Simulation summary

crystal & symmetry & case & method & result & experiment \\
\hline
alpha-GeTe & R3m & - & CHGNet 0.3.0 (machine-learned potential) & atomic volume 27.2 Å3/atom & GeTe (Fm-3m): volume = 26.81 Å³/atom (diffraction) \\
antifluorite Li2Te & Fm-3m & at 1.5 GPa & PBEsol & lowest zone-center optical phonon frequency (negative if imaginary) 283.3 cm^-1; Tr(κL)/3 at 300 K 11.30 W/(m·K); lattice thermal conductivity (κxx + κyy + κzz)/3 at 300 K with one isotope per element 12.38 W/(m·K) & - \\
CsCl-type RuSi & Pm-3m & +1.5% uniaxial strain along [110] & PBEsol & density ρ 8.668 g/cm³; average distance from each atom to its closest neighbor 2.503 angstrom; minimum first-shell distance around Si 2.503 angstrom; longest Si–neighbour distance in the first coordination sphere 2.544 angstrom; mean strain normal to the load axis -0.520 % & unstrained RuSi (β, B2, Pm-3m): density = 8.5 g/cm³ \\
MgGeN2 & R-3m & - & PBEsol & CBM effective mass 0.39 m₀ & - \\